Calculated properties

With r²SCAN, we obtain for CaNiSi2 in R-3m an E_f of -0.60 eV atom⁻¹.
Calculations on Al2PAs in Pmn2_1 with r²SCAN yield an E_f of -0.69 eV atom⁻¹.
With r²SCAN, we obtain for Al2GaN3 in R3 an E_f of -1.30 eV atom⁻¹.
Calculations on CoPtCu10 in C2/m with TM (remark: doubtful: it includes the strain energy of another functional's geometry) yield an E_f of 0.01 eV atom⁻¹.
With r²SCAN, we obtain for In2Au2Pd in P-3m1 an E_f of -0.28 eV atom⁻¹.
Calculations on Ba3OS2 in P-3m1 with mBEEF yield an E_f of -2.47 eV atom⁻¹.
Calculations on Ti2Ta2Ru in I4/mmm with SCAN (remark: doubtful: it includes the strain energy of another functional's geometry) yield an E_f of -0.31 eV atom⁻¹.
With MACE-MPA-0 (machine-learned potential), we obtain for CsAgS in P-6m2 an E_f of -0.63 eV atom⁻¹.
Calculations on Li2TaBiO6 in R3 with MS1 yield an E_f of -2.00 eV atom⁻¹.
Calculations on Cd5HgZn2S8 in P3m1 with r²SCAN yield an E_f of -0.77 eV atom⁻¹.
Calculations on Al5P2Sb2As in P1 with vdW-DF-C09 yield an E_f of -0.37 eV atom⁻¹.
With PET-OMat-S (machine-learned potential), we obtain for CsNaMg2Bi2 in P4mm an E_f of -0.41 eV atom⁻¹.
With PET-OMat-S (machine-learned potential), we obtain for Ga5AlPSb5 in P3m1 an E_f of -0.14 eV atom⁻¹.
With GGA-PBEsol, we obtain for ZnCd3STe3 in Cm an E_f of -0.44 eV atom⁻¹.
With r²SCAN, we obtain for Ti3NbMoAl3 in P4mm an E_f of -0.25 eV atom⁻¹.
With r²SCAN+SOC, we obtain for Zn2SeTe in Pmmn an E_f of -0.36 eV atom⁻¹.
Calculations on Mg3ZnGe8 in R-3m with AM05 yield an E_f of 0.02 eV atom⁻¹.
With GGA-PBEsol, we obtain for CsLaS2 in P6_3/mmc an E_f of -1.92 eV atom⁻¹.
With LDA, we obtain for Sc5AlN6 in Pmmm (remark: doubtful: it includes the strain energy of another functional's geometry) an E_f of -2.16 eV atom⁻¹.
Calculations on CsSrIrH6 in F-43m with LDA yield an E_f of -0.69 eV atom⁻¹.
With LDA, we obtain for Hf3TaC4 in Cmmm an E_f of -0.98 eV atom⁻¹.
With HSE06, we obtain for PdRhIn2 in P4/mmm (remark: doubtful: it includes the strain energy of another functional's geometry) an E_f of -0.67 eV atom⁻¹.
With HSE06, we obtain for AlZr in P4/nmm (remark: doubtful: it includes the strain energy of another functional's geometry) an E_f of -0.24 eV atom⁻¹. Experiment gives AlZr (Cmcm) a formation enthalpy of -106 kJ/mol (Knudsen effusion).
Calculations on K2NaRhH6 in P-3m1 with MS1 yield an E_f of -0.41 eV atom⁻¹.
With r²SCAN, we obtain for TiNb2CN2 in P-3m1 an E_f of -1.26 eV atom⁻¹.
With mBEEF, we obtain for Rb4Li4TeSe3 in I4mm an E_f of -1.30 eV atom⁻¹.
Calculations on Ge4S5Se3 in Pm with r²SCAN+D3(BJ) yield an E_f of -0.28 eV atom⁻¹.
Calculations on InB4P4Sb in Imm2 with SCAN (remark: doubtful: it includes the strain energy of another functional's geometry) yield an E_f of -0.02 eV atom⁻¹.
Calculations on CsSnF3 in R3c with GGA-PBEsol yield an E_f of -2.50 eV atom⁻¹.
With RPA@r²SCAN, we obtain for LiPdH in P4/mmm an E_f of -0.35 eV atom⁻¹.
With RPA@r²SCAN, we obtain for Cu3RhAl4 in Im-3m an E_f of -0.42 eV atom⁻¹.
Calculations on HfIrRh2 in P4/mmm with PET-OMAD-S (machine-learned potential) yield an E_f of -0.76 eV atom⁻¹.